Simulation summary

With HSE06, we obtain for Li4RbK3Te4 [I4mm] a Debye temperature ΘD from the average sound velocity of 201.0 K.
With Stillinger-Weber (force field), we obtain for Hg4Zn3STe6 [Cm] a Debye temperature ΘD from the average sound velocity of 168.0 K.
With PBEsol, we obtain for GaNiFeNb [I-4m2] a Debye temperature ΘD from the average sound velocity of 410.9 K.
With PBEsol, we obtain for ZnTi8Sb2 [C2/m] a Debye temperature ΘD from the average sound velocity of 317.1 K.
Calculations on Na2HOBr [P21/m] with PBEsol yield a Debye temperature ΘD from the average sound velocity of 264.8 K.
With PBEsol, we obtain for AgLiK2Se2 [P-4m2] a Debye temperature ΘD from the average sound velocity of 226.8 K.
With PET-OMat-S+D3(BJ) (machine-learned potential), we obtain for In2PSb [C2] a Debye temperature ΘD from the average sound velocity of 228.7 K.
Calculations on TaCa3N3 [Cmcm] with PBEsol yield a Debye temperature ΘD from the average sound velocity of 403.6 K.
Calculations on MoP [Pnma] with r2SCAN yield a Debye temperature ΘD from the average sound velocity of 552.6 K. Experimentally, MoP (hexagonal WC-type, P-6m2) has a Debye temperature of 573 K (single crystal, calorimetric, specific heat).
Calculations on Au2Pd3Sn2 [C2/m] with PBEsol yield a Debye temperature ΘD from the average sound velocity of 201.2 K.
With r2SCAN, we obtain for CsCuCdS2 [Cmme] a Debye temperature ΘD from the average sound velocity of 160.1 K.
Calculations on TiRbSe2 [C2/c] with PBEsol yield a Debye temperature ΘD from the average sound velocity of 149.6 K.
With r2SCAN, we obtain for Pd2Ag2Zn [I4/mmm] a Debye temperature ΘD from the average sound velocity of 272.1 K.
With PBEsol, we obtain for InAg5Au6 [Immm] a Debye temperature ΘD from the average sound velocity of 176.4 K.
Calculations on BaAuO2 [R-3m] with PBEsol yield a Debye temperature ΘD from the average sound velocity of 156.9 K.
With PET-OMat-S+D3(BJ) (machine-learned potential), we obtain for Ga3In2As4Sb [Imm2] a Debye temperature ΘD from the average sound velocity of 264.4 K.